Relaxed structures from a DFT study of interstitial Ag in BaTiO3 (R3m)

They can include metastable forms and reference structures, such as a clean host or a free molecule. Learned potentials proposed many of the starting structures, and made any amorphous part.

A periodic cell (AgBa26O78Ti26, charge +2, atomic moments summing to 0.9 μB), relaxed in r2SCAN:
131
Lattice="-2.8399 11.4772 -4.6628 -8.5196 -1.6396 -9.3255 -5.6797 6.5584 9.3255" pbc="T T T"
O -9.896 4.142 -11.516
O -9.94 9.131 -11.502
Ba -10.952 6.809 -11.277
Ti -11.404 9.918 -10.528
Ba -8.495 8.238 -9.259
O -8.519 3.253 -9.213
O -12.83 10.693 -9.21
O -9.953 10.719 -9.195
O -7.16 10.679 -9.199
O -9.952 5.772 -9.129
O -11.367 8.212 -9.135
Ti -8.545 1.617 -8.231
Ti -8.558 11.489 -8.224
Ti -11.411 6.568 -8.14
Ba -8.598 4.888 -7.002
O -7.226 7.412 -6.954
Ba -5.724 9.823 -6.962
Ba -11.418 9.868 -6.968
O -8.559 0.018 -6.882
O -7.099 2.43 -6.893
O -10 2.489 -6.88
O -5.712 4.807 -6.949
O -8.577 9.842 -6.878
O -12.794 12.325 -6.874
O -9.998 12.338 -6.881
O -11.399 4.908 -6.85
O -9.99 7.419 -6.84
Ti -5.727 3.191 -5.91
Ti -11.404 3.274 -5.887
Ti -8.641 8.247 -5.891
Ti -11.406 13.118 -5.899
Ba -6.124 6.322 -4.971
Ba -8.567 1.648 -4.634
O -5.695 1.634 -4.566
O -7.218 4.053 -4.563
Ba -11.42 6.561 -4.618
O -9.978 9.041 -4.556
O -4.3 9.095 -4.577
Ba -14.241 11.494 -4.62
Ba -8.58 11.504 -4.649
Ba -2.863 11.459 -4.615
O -12.806 13.962 -4.557
O -10.001 4.087 -4.53
O -4.263 4.123 -4.549
O -8.636 6.501 -4.542
O -12.782 9.041 -4.541
O -7.101 9.035 -4.545
O -11.388 11.459 -4.546
O -5.727 11.477 -4.545
O -15.593 13.967 -4.499
O -9.93 13.976 -4.546
Ti -11.412 9.844 -3.564
Ti -14.17 14.785 -3.576
Ti -2.865 4.804 -3.526
Ti -8.657 4.873 -3.529
Ti -5.814 9.912 -3.517
Ag -4.324 7.367 -3.385
Ba -11.42 3.269 -2.297
Ba -5.734 3.284 -2.318
Ba -14.218 8.182 -2.303
Ba -8.569 8.186 -2.314
Ba -11.377 13.128 -2.328
Ba -5.71 13.143 -2.304
O -4.264 0.857 -2.21
O -8.569 3.27 -2.215
O -2.854 3.276 -2.24
O -12.788 5.745 -2.206
O -9.991 5.725 -2.217
O -7.089 5.767 -2.206
O -11.379 8.157 -2.221
O -12.78 10.64 -2.22
O -9.912 10.68 -2.215
O -7.12 10.682 -2.243
O -4.224 10.696 -2.195
O -14.111 13.089 -2.181
O -8.533 13.104 -2.232
O -12.761 15.602 -2.224
O -4.289 5.679 -2.148
O -5.771 8.237 -2.147
Ti -2.87 1.624 -1.223
Ti -11.409 6.552 -1.23
Ti -14.156 11.427 -1.209
Ti -8.571 11.496 -1.214
Ti -5.818 6.506 -1.078
Ba -8.56 4.915 0.034
Ba -2.85 4.943 0.033
Ba -11.372 9.819 0.017
Ba -5.689 9.853 0.037
Ba -8.549 14.767 0.015
O -4.31 2.506 0.111
O -1.422 2.48 0.109
O -11.365 4.905 0.107
O -5.714 4.938 0.112
O -12.821 7.378 0.107
O -9.916 7.393 0.113
O -7.116 7.367 0.112
O -4.235 7.419 0.14
O -8.526 9.805 0.109
O -12.748 12.285 0.102
O -9.956 12.305 0.084
O -7.103 12.312 0.111
O -11.374 14.717 0.099
O -5.726 14.731 0.114
Ti -5.702 3.258 1.119
Ti -8.576 8.218 1.122
Ti -11.381 13.114 1.05
Ti -5.73 13.125 1.1
O -7.138 4.12 2.447
O -4.274 4.124 2.444
Ba -11.375 6.539 2.351
O -8.531 6.535 2.444
Ba -5.709 6.566 2.385
O -9.964 8.995 2.427
O -7.104 9.035 2.449
Ba -8.564 11.477 2.364
O -7.16 13.953 2.442
O -4.318 9.033 2.47
O -5.72 11.458 2.458
O -9.967 13.932 2.456
O -8.557 16.36 2.452
Ti -8.528 4.929 3.423
Ti -5.725 9.846 3.431
Ti -8.558 14.755 3.404
Ba -8.546 8.166 4.682
O -7.118 5.746 4.789
O -4.333 5.748 4.787
O -5.726 8.168 4.795
O -7.149 10.66 4.787
O -8.489 13.077 4.754
Ti -5.72 6.554 5.766
O -7.164 7.391 7.128

A periodic cell (AgBa26O78Ti26, charge +1), relaxed in r2SCAN with forces of up to 0.13 eV/Å left:
131
Lattice="-2.8399 11.4772 -4.6628 -8.5196 -1.6396 -9.3255 -5.6797 6.5584 9.3255" pbc="T T T"
O -9.916 9.038 -11.566
O -9.91 4.093 -11.521
Ti -11.272 9.857 -10.587
Ba -8.5 8.189 -9.326
O -8.499 3.237 -9.214
O -9.896 5.713 -9.201
O -11.256 8.126 -9.227
O -12.817 10.654 -9.222
O -9.916 10.659 -9.238
O -7.126 10.666 -9.23
O -14.144 13.145 -9.202
Ti -8.504 1.627 -8.237
Ti -11.246 6.485 -8.197
Ti -8.508 11.455 -8.23
Ba -8.49 4.896 -6.961
Ba -11.357 9.814 -6.996
Ba -5.675 9.84 -7.008
O -8.486 -0.028 -6.887
O -7.087 2.443 -6.879
O -9.953 2.46 -6.885
O -11.327 4.894 -6.885
O -5.757 4.888 -6.855
O -12.802 7.388 -6.894
O -9.906 7.364 -6.886
O -7.128 7.397 -6.905
O -8.52 9.804 -6.907
O -12.762 12.324 -6.909
O -9.966 12.292 -6.898
Ti -5.726 3.219 -5.869
Ti -11.341 3.255 -5.892
Ti -8.506 8.191 -5.903
Ti -11.356 13.102 -5.906
Ba -8.522 11.465 -4.675
Ba -8.513 1.63 -4.642
O -5.691 1.603 -4.561
O -9.906 4.117 -4.558
Ba -11.336 6.548 -4.641
O -8.498 6.527 -4.556
Ba -5.718 6.57 -4.609
O -9.95 9.024 -4.567
O -7.067 9.037 -4.579
O -4.268 9.054 -4.582
O -11.37 11.436 -4.579
Ba -14.207 11.466 -4.643
O -5.684 11.451 -4.574
O -12.796 13.935 -4.564
O -9.914 13.942 -4.57
O -15.598 13.953 -4.567
O -7.131 4.082 -4.543
O -4.262 4.101 -4.474
O -12.744 8.994 -4.534
Ti -8.523 4.901 -3.566
Ti -11.35 9.825 -3.58
Ti -5.657 9.833 -3.618
Ti -14.174 14.756 -3.579
Ti -2.819 4.883 -3.472
Ba -5.68 3.239 -2.314
Ba -11.344 3.294 -2.317
O -5.641 8.094 -2.3
Ba -14.18 8.186 -2.31
Ba -8.494 8.191 -2.321
Ba -2.771 8.159 -2.35
O -9.918 10.697 -2.267
O -4.157 10.678 -2.296
Ba -11.367 13.111 -2.338
O -8.55 13.091 -2.272
Ba -5.657 13.095 -2.322
O -4.235 0.825 -2.234
O -8.518 3.243 -2.225
O -2.827 3.244 -2.198
O -9.942 5.746 -2.229
O -7.059 5.717 -2.222
O -4.265 5.697 -2.186
O -12.735 5.756 -2.227
O -11.324 8.173 -2.212
O -12.788 10.656 -2.226
O -7.107 10.666 -2.199
O -14.194 13.072 -2.227
O -12.743 15.577 -2.24
Ti -8.539 11.489 -1.29
Ti -2.827 1.615 -1.235
Ti -5.66 6.454 -1.234
Ti -11.338 6.556 -1.24
Ti -14.167 11.458 -1.232
Ba -5.249 9.575 -0.285
Ba -14.178 4.932 0.005
Ba -8.51 4.894 0.006
Ba -2.818 4.884 0.04
O -8.673 9.706 0.003
Ba -11.354 9.832 0.029
O -7.068 12.535 -0.021
Ba -8.525 14.769 0.017
O -4.281 2.461 0.108
O -1.379 2.453 0.11
O -11.346 4.874 0.096
O -5.68 4.889 0.1
O -9.909 7.326 0.125
O -4.144 7.318 0.111
O -12.784 7.382 0.107
O -7.098 7.4 0.101
O -12.745 12.306 0.09
O -9.952 12.307 0.141
O -11.358 14.73 0.086
Ti -5.675 3.248 1.092
Ti -8.518 8.133 1.087
Ag -7.101 10.708 1.101
Ti -11.379 13.128 1.077
Ti -5.635 13.17 1.088
Ba -11.331 6.551 2.335
Ba -5.653 6.551 2.338
O -7.114 4.108 2.429
O -4.221 4.098 2.445
O -8.523 6.521 2.42
O -7.15 13.95 2.448
O -8.503 16.396 2.429
O -7.071 8.918 2.539
O -9.98 9.05 2.462
O -9.952 14.018 2.461
O -5.575 11.498 2.559
Ba -8.898 11.679 2.719
Ti -8.502 4.909 3.408
Ti -8.5 14.823 3.432
Ti -5.635 9.802 3.454
Ba -8.519 8.199 4.683
O -7.068 5.765 4.756
O -4.275 5.756 4.763
O -5.649 8.186 4.784
O -7.145 10.672 4.803
O -8.539 13.097 4.849
Ti -5.662 6.564 5.746
O -7.117 7.387 7.098

A periodic cell (AgBa12O36Ti12, charge +3), relaxed in HSE06 with forces of up to 0.19 eV/Å left:
61
Lattice="-5.6797 6.5584 -4.6628 2.8399 8.198 4.6628 5.6797 6.5584 -4.6628" pbc="T T T"
Ba 0.029 9.745 -6.928
O -2.755 9.784 -6.895
O -1.311 12.27 -6.903
O 1.473 12.276 -6.933
O 0.047 14.673 -6.914
O 1.446 17.179 -6.866
Ti -0.009 13.117 -5.966
Ti -2.958 8.262 -5.867
O -2.778 6.532 -4.579
O 3.033 6.54 -4.557
O -4.198 9.013 -4.602
O 4.376 9.053 -4.564
O 0.023 11.386 -4.602
Ba 2.848 11.458 -4.62
O 1.472 13.915 -4.568
Ba 0.002 16.332 -4.638
O 2.841 16.342 -4.554
O 1.477 18.812 -4.551
O -1.295 8.985 -4.54
O 1.497 9.084 -4.515
O 4.253 13.935 -4.513
Ba 0.543 6.755 -4.277
Ti 2.832 14.716 -3.659
Ti 0.018 9.803 -3.604
Ti 5.674 9.847 -3.59
Ti -2.972 4.803 -3.391
Ba -0.402 12.89 -2.652
Ba -2.776 8.162 -2.352
O -2.758 3.298 -2.256
Ba 0.04 3.343 -2.344
Ba 2.92 8.174 -2.295
O -2.896 13.068 -2.252
Ba 5.669 13.104 -2.284
O -1.316 5.776 -2.171
O 0.058 8.181 -2.163
O -1.488 10.636 -2.224
O 1.485 10.702 -2.196
O 4.256 10.656 -2.226
O 2.859 13.137 -2.172
O 1.459 15.522 -2.208
O -1.333 15.601 -2.231
O 4.42 15.63 -2.157
O 1.456 5.775 -2.114
Ti -2.915 11.384 -1.256
Ti -0.002 6.548 -1.192
Ti 2.855 11.295 -1.201
Ti 5.789 16.345 -1.247
Ag 1.439 13.925 -1.058
Ba 2.83 4.897 -0.026
O 4.197 7.407 0.019
Ba -0.026 9.834 -0.014
Ba -2.791 14.716 -0.023
O 2.851 9.856 0.077
O -1.327 12.3 0.143
O 1.476 12.344 0.103
O 0.052 4.875 0.159
O 1.444 7.44 0.16
O 4.414 12.344 0.158
Ti 2.757 8.177 1.096
Ti 5.822 13.02 1.083
O 1.489 9.072 2.405

A periodic cell (AgBa12O36Ti12, charge +2, net moment 1 μB), relaxed in HSE06 with forces of up to 0.12 eV/Å left:
61
Lattice="-5.6797 6.5584 -4.6628 2.8399 8.198 4.6628 5.6797 6.5584 -4.6628" pbc="T T T"
O -0.023 14.68 -6.962
O -1.345 12.27 -6.911
O 1.464 12.36 -6.895
O 1.451 17.219 -6.919
Ba 0.431 10.063 -6.655
Ti -0.087 13.127 -5.937
Ba -0.015 6.63 -4.685
O 2.859 6.521 -4.574
O -2.827 6.583 -4.591
O -4.254 9.007 -4.607
O 1.48 9.025 -4.555
O 4.337 9.004 -4.601
Ba 2.865 11.482 -4.65
O 4.24 13.923 -4.59
O 1.465 13.998 -4.562
O 2.922 16.349 -4.607
O -1.338 9.079 -4.533
O 0.032 11.469 -4.525
Ti 5.627 9.854 -3.665
Ti 2.815 14.662 -3.593
Ti -0.093 9.88 -3.506
Ag 1.394 17.202 -3.452
Ba 2.758 8.204 -2.382
Ba -0.059 13.152 -2.382
O -1.353 5.787 -2.256
O 1.432 5.759 -2.302
Ba -2.892 8.202 -2.325
O -1.426 10.672 -2.258
O 4.168 10.694 -2.34
O -2.838 13.062 -2.27
O 2.832 13.124 -2.277
Ba 5.637 13.087 -2.326
O -2.728 3.235 -2.232
O 2.782 3.285 -2.199
O 0.006 8.179 -2.213
O 1.419 10.723 -2.215
O 1.421 15.536 -2.195
O -1.375 15.601 -2.232
O 4.352 15.619 -2.215
Ti -0.07 6.593 -1.269
Ti -2.905 11.486 -1.326
Ti 2.713 11.541 -1.284
Ti -0.157 16.35 -1.16
Ti 5.683 16.372 -1.232
Ba 5.225 9.641 -0.344
O 0.012 4.855 0.048
Ba 2.828 4.924 -0.037
O 4.209 7.344 0.029
Ba -0.042 9.869 0.021
O 7.113 12.341 0
O 1.433 12.364 0.045
Ba 8.485 14.713 0.018
O 1.411 7.357 0.096
O 2.741 9.772 0.079
O 4.299 12.318 0.076
O -1.326 12.36 0.127
Ti 0.009 13.159 1.039
Ti 2.669 8.173 1.087
Ti 5.529 13.191 1.099
Ba 2.811 11.472 2.282
O 1.439 8.962 2.4

A periodic cell (AgBa12O36Ti12, charge +1), relaxed in HSE06 with forces of up to 0.16 eV/Å left:
61
Lattice="-5.6797 6.5584 -4.6628 2.8399 8.198 4.6628 5.6797 6.5584 -4.6628" pbc="T T T"
O -0.039 14.637 -6.961
O 2.947 9.777 -6.879
O -1.366 12.213 -6.944
O 1.438 12.32 -6.883
O 1.456 17.219 -6.909
Ba 0.42 9.966 -6.673
Ti -0.091 13.066 -5.955
Ba -0.024 6.623 -4.677
O -2.832 6.554 -4.562
O 2.839 6.572 -4.553
O -4.283 8.982 -4.55
O 1.47 9.029 -4.553
O 4.327 9.004 -4.594
O 0.025 11.459 -4.56
Ba 2.857 11.486 -4.637
O 4.257 13.897 -4.598
O 1.461 13.995 -4.561
O 2.961 16.298 -4.617
O -1.344 9.059 -4.539
Ti 5.668 9.828 -3.678
Ti 2.776 14.763 -3.6
Ti 2.678 5.072 -3.531
Ti -0.108 9.886 -3.496
Ag 1.27 17.411 -3.526
Ba 2.744 8.234 -2.369
Ba -0.038 13.138 -2.383
O 1.437 5.79 -2.314
Ba -2.897 8.207 -2.324
O -1.4 10.665 -2.286
O 4.165 10.689 -2.3
O -2.786 13.067 -2.337
O 2.839 13.1 -2.251
Ba 5.619 13.091 -2.326
O -1.365 5.78 -2.245
O -0.01 8.182 -2.212
O 1.423 10.716 -2.215
O 1.434 15.52 -2.186
O -1.352 15.586 -2.243
O 4.36 15.608 -2.21
O 2.666 3.286 -2.052
Ti -2.929 11.541 -1.298
Ti 2.747 11.537 -1.293
Ti -0.117 6.618 -1.226
Ti -0.079 16.371 -1.237
Ti 5.703 16.372 -1.223
Ba 5.264 9.576 -0.331
O 7.181 12.485 -0.172
O 0.017 4.849 0.048
Ba 2.814 4.925 -0.008
O 4.205 7.319 0.005
Ba -0.031 9.871 0.013
Ba -2.836 14.737 -0.001
O 1.407 7.361 0.095
O 2.769 9.755 0.095
O -1.332 12.336 0.116
O 4.339 12.323 0.103
O 1.435 12.35 0.07
Ti 0.014 13.157 1.031
Ti 2.684 8.153 1.091
Ba 2.819 11.469 2.281
O 1.448 8.951 2.412

A periodic cell (AgBa12O36Ti12, charge +3), relaxed in DD-RSH-CAM with forces of up to 0.11 eV/Å left:
61
Lattice="-5.6797 6.5584 -4.6628 2.8399 8.198 4.6628 5.6797 6.5584 -4.6628" pbc="T T T"
O -2.748 9.785 -6.896
O -1.305 12.263 -6.899
O 1.474 12.273 -6.931
O 0.047 14.659 -6.91
O 1.437 17.175 -6.87
Ti 0.007 13.105 -5.976
Ti -2.953 8.27 -5.871
O -2.775 6.529 -4.583
O 3.039 6.53 -4.551
O -4.2 9.013 -4.607
O 4.379 9.052 -4.559
O 0.019 11.383 -4.597
Ba 2.85 11.45 -4.624
O 1.467 13.912 -4.572
Ba -0.01 16.334 -4.643
O 2.828 16.33 -4.553
O 1.484 18.805 -4.556
O -1.29 8.99 -4.54
O 1.488 9.085 -4.507
O 4.24 13.936 -4.508
Ba 0.551 6.748 -4.283
Ti 2.816 14.713 -3.669
Ti 0.02 9.802 -3.605
Ti 5.684 9.848 -3.595
Ti -2.961 4.806 -3.39
Ba -0.409 12.892 -2.654
Ba -2.773 8.165 -2.359
O -2.752 3.301 -2.254
Ba 0.047 3.349 -2.346
Ba 2.927 8.168 -2.293
Ba 5.665 13.107 -2.291
Ba 2.874 17.934 -2.269
O -1.314 5.782 -2.163
O 0.049 8.178 -2.165
O -1.5 10.642 -2.218
O 1.485 10.7 -2.193
O 4.245 10.657 -2.226
O -2.902 13.055 -2.248
O 2.848 13.134 -2.171
O 1.458 15.512 -2.207
O -1.326 15.612 -2.224
O 1.438 5.786 -2.101
O 4.443 15.64 -2.141
Ti -2.929 11.385 -1.265
Ti 5.814 16.358 -1.254
Ti -0.004 6.558 -1.188
Ti 2.848 11.293 -1.209
Ag 1.44 13.926 -1.056
Ba 2.82 4.897 -0.034
O 4.181 7.41 0.031
Ba -0.04 9.835 -0.016
Ba -2.787 14.716 -0.028
O 2.844 9.859 0.072
O 1.477 12.35 0.101
O 0.044 4.866 0.163
O 1.44 7.449 0.165
O -1.314 12.306 0.158
O 4.432 12.351 0.168
Ti 2.754 8.191 1.083
Ti 5.845 13.02 1.077
O 1.497 9.073 2.405

A periodic cell (AgBa12O36Ti12, charge +2, net moment 1 μB), relaxed in DD-RSH-CAM with forces of up to 0.15 eV/Å left:
61
Lattice="-5.6797 6.5584 -4.6628 2.8399 8.198 4.6628 5.6797 6.5584 -4.6628" pbc="T T T"
O -1.342 12.277 -6.906
O 1.454 12.365 -6.886
O -0.025 14.679 -6.95
O 1.453 17.218 -6.922
Ba 0.445 10.062 -6.655
Ti -0.082 13.126 -5.94
Ba -0.011 6.646 -4.698
Ba 2.871 11.477 -4.66
O 2.857 6.518 -4.568
O -2.825 6.587 -4.589
O -4.257 9.002 -4.608
O 4.341 9.001 -4.598
O 4.232 13.922 -4.587
O 1.468 13.998 -4.559
O 2.909 16.347 -4.598
Ba 2.807 21.258 -4.641
O 1.469 9.037 -4.547
O -1.335 9.083 -4.524
O 0.03 11.461 -4.526
Ti 5.639 9.843 -3.674
Ti 2.817 14.659 -3.601
Ti -0.089 9.884 -3.515
Ag 1.393 17.204 -3.445
Ba 2.761 8.213 -2.386
Ba -0.065 13.155 -2.389
O -1.349 5.789 -2.258
O 1.431 5.765 -2.306
Ba -2.886 8.203 -2.323
O -1.431 10.677 -2.256
O 4.155 10.702 -2.33
O -2.845 13.054 -2.273
O 2.826 13.124 -2.283
Ba 5.637 13.081 -2.329
O -2.723 3.222 -2.223
O 2.781 3.274 -2.202
O 0.007 8.173 -2.208
O 1.416 10.733 -2.212
O 1.408 15.547 -2.197
O -1.374 15.6 -2.217
O 4.361 15.621 -2.208
Ti -0.061 6.594 -1.278
Ti -2.908 11.479 -1.335
Ti 2.71 11.554 -1.295
Ti -0.159 16.348 -1.164
Ti 5.699 16.364 -1.24
Ba 5.217 9.646 -0.338
O 0.008 4.841 0.049
Ba 2.835 4.92 -0.047
O 4.202 7.353 0.034
Ba -0.05 9.874 0.019
O 7.108 12.331 0.003
O 1.435 12.371 0.043
O 1.407 7.353 0.096
O 2.739 9.756 0.088
O 4.3 12.331 0.078
O -1.309 12.37 0.14
Ti 0.023 13.172 1.031
Ti 2.666 8.166 1.08
Ti 5.53 13.191 1.095
Ba 2.813 11.47 2.274
O 1.434 8.954 2.403

A periodic cell (AgBa12O36Ti12, charge +1), relaxed in DD-RSH-CAM with forces of up to 0.12 eV/Å left:
61
Lattice="-5.6797 6.5584 -4.6628 2.8399 8.198 4.6628 5.6797 6.5584 -4.6628" pbc="T T T"
O 2.949 9.767 -6.873
O -1.371 12.219 -6.946
O 1.423 12.324 -6.876
O -0.044 14.634 -6.948
O 1.458 17.219 -6.916
Ba 0.423 9.959 -6.672
Ti -0.093 13.062 -5.958
Ba -0.024 6.636 -4.684
O -2.826 6.553 -4.557
O 2.841 6.57 -4.551
O 4.328 9.001 -4.593
O 0.019 11.457 -4.562
Ba 2.86 11.481 -4.65
O 4.255 13.891 -4.595
O 1.465 13.994 -4.557
O 2.958 16.285 -4.608
O -4.29 8.98 -4.549
O 1.459 9.039 -4.543
O -1.341 9.06 -4.529
Ti 5.674 9.82 -3.684
Ti 2.777 14.757 -3.604
Ti 2.675 5.084 -3.525
Ti -0.111 9.893 -3.503
Ag 1.281 17.415 -3.533
Ba 2.746 8.243 -2.375
Ba -0.037 13.145 -2.391
O 1.442 5.793 -2.318
Ba -2.896 8.21 -2.324
O -1.399 10.671 -2.286
O 4.147 10.698 -2.288
O -2.786 13.064 -2.349
O 2.835 13.099 -2.252
Ba 5.619 13.085 -2.323
O -1.361 5.782 -2.244
O -0.011 8.176 -2.202
O 1.419 10.725 -2.214
O 1.426 15.528 -2.187
O -1.35 15.582 -2.235
O 4.37 15.609 -2.199
O 2.676 3.271 -2.05
Ti -2.932 11.546 -1.315
Ti 2.738 11.546 -1.297
Ti -0.12 6.626 -1.223
Ti -0.076 16.365 -1.243
Ti 5.716 16.365 -1.228
Ba 5.251 9.577 -0.327
O 7.202 12.48 -0.191
Ba 2.816 4.914 -0.021
O 4.195 7.325 0.004
Ba -0.042 9.877 0.014
Ba -2.83 14.731 0.001
O 0.013 4.838 0.052
O 1.402 7.359 0.094
O 2.761 9.74 0.101
O -1.314 12.345 0.122
O 4.349 12.332 0.108
O 1.437 12.357 0.073
Ti 0.023 13.164 1.028
Ti 2.681 8.148 1.082
Ba 2.83 11.469 2.279
O 1.442 8.945 2.415

A periodic cell (AgBa12O36Ti12, charge +2, atomic moments summing to 0.9 μB), relaxed in r2SCAN with forces of up to 0.34 eV/Å left:
61
Lattice="-5.6797 6.5584 -4.6628 2.8399 8.198 4.6628 5.6797 6.5584 -4.6628" pbc="T T T"
Ba -0.03 9.801 -6.961
O -1.353 12.28 -6.955
O 1.43 12.286 -6.957
O 0.015 14.717 -6.963
O -2.82 9.809 -6.926
O 2.854 9.866 -6.94
O 1.41 17.193 -6.919
Ti -0.062 13.142 -5.955
Ti -2.983 8.265 -5.853
O -0.019 11.411 -4.658
O 2.95 6.539 -4.584
O -2.888 6.583 -4.552
O -4.243 9.032 -4.649
O -1.358 8.981 -4.602
O 1.484 9.075 -4.588
O 4.315 9.059 -4.604
Ba 2.785 11.485 -4.64
O 1.438 13.937 -4.605
O 4.26 13.948 -4.607
O 2.849 16.356 -4.62
O 1.446 18.799 -4.611
Ba 0.4 6.772 -4.315
Ti -0.09 9.846 -3.562
Ti 2.774 14.774 -3.614
Ti -2.98 4.879 -3.463
Ti 5.595 9.879 -3.545
Ba -0.437 12.921 -2.653
Ba -2.855 8.2 -2.353
O 1.444 15.622 -2.359
Ba -0.017 3.337 -2.328
Ba 2.863 8.211 -2.3
O -1.462 10.606 -2.327
O 4.254 10.641 -2.273
O 2.928 13.079 -2.307
Ba 5.639 13.145 -2.287
O -1.391 15.579 -2.275
O 1.503 5.729 -2.242
O -1.351 5.79 -2.234
O 0.041 8.21 -2.209
O 1.45 10.717 -2.246
O 4.33 15.624 -2.225
Ti 2.806 11.395 -1.209
Ti -3.002 11.462 -1.198
Ti 5.673 16.427 -1.236
Ti -0.099 6.596 -1.133
Ag 1.402 13.924 -1.137
Ba 2.761 4.916 -0.028
O 4.184 7.403 -0.039
Ba 5.638 9.811 0.023
Ba -0.053 9.871 -0.028
O 2.837 9.85 0.043
O 0.003 4.918 0.097
O 1.413 7.428 0.093
O 1.443 12.245 0.118
O -1.378 12.319 0.063
O 4.33 12.333 0.092
Ti 2.714 8.246 1.1
Ti 5.667 13.098 1.153
O 2.737 6.517 2.383
O 1.434 9.075 2.358
Ba 2.817 8.194 4.635
